DFT results

compound, space group, system, theory, remark, result, expt.
La₂NiO₆V, #148, (0001) in-plane biaxial strain of +0.5%, r²SCAN, not the ground state, a 5.598 Å; cell parameter along the c axis 13.11 Å; crystallographic density D_x 6.770 g/cm³; average distance from each atom to its closest neighbor 2.041 Å; smallest first-neighbour distance of lanthanum 2.417 Å; maximum first-shell bond length around lanthanum 2.417 Å, -
B₁₆Ca₃Mg, #6, -, GGA-PBEsol, -, a 5.385 Å; b 4.375 Å; cell parameter along the c axis 8.047 Å; crystallographic density D_x 2.781 g/cm³; average distance from each atom to its closest neighbor 1.877 Å; conventional-cell β 90.47 deg, -
CuNaS₃Zr, #63, -, r²SCAN, -, a 3.703 Å; b 12.93 Å; cell parameter along the c axis 9.779 Å; crystallographic density D_x 3.886 g/cm³; average distance from each atom to its closest neighbor 2.435 Å, "a = 3.688, b = 12.838, c = 9.726 Å (single crystal, single-crystal X-ray diffraction, on the paper's own axes)"
Nb₃Ni₄, #139, (110) in-plane biaxial strain of +1.5%, r²SCAN, -, a 3.159 Å; cell parameter along the c axis 19.66 Å; crystallographic density D_x 8.694 g/cm³; average distance from each atom to its closest neighbor 2.567 Å; smallest first-neighbour distance of niobium 2.565 Å; maximum first-shell bond length around niobium 3.202 Å, -
Al₂CrNiRh₄, #123, -, GGA-PBEsol, -, a 4.154 Å; cell parameter along the c axis 5.998 Å; crystallographic density D_x 9.247 g/cm³; average distance from each atom to its closest neighbor 2.562 Å, -
Co₂In₂LaY₃, #8, (001) in-plane biaxial strain of +2%, r²SCAN, -, a 15.29 Å; b 3.799 Å; cell parameter along the c axis 6.977 Å; crystallographic density D_x 6.180 g/cm³; average distance from each atom to its closest neighbor 2.644 Å; smallest first-neighbour distance of lanthanum 2.505 Å, -
Al₄Ni₂Ru, #160, -, r²SCAN, -, a 2.761 Å; cell parameter along the c axis 42.80 Å; crystallographic density D_x 5.755 g/cm³; average distance from each atom to its closest neighbor 2.475 Å, -
HgVS2, Pmc21, no spin, rVV10, -, a 9.036 Å; b 3.211 Å; cell parameter along the c axis 5.622 Å; crystallographic density D_x 6.428 g/cm³; average distance from each atom to its closest neighbor 2.483 Å, -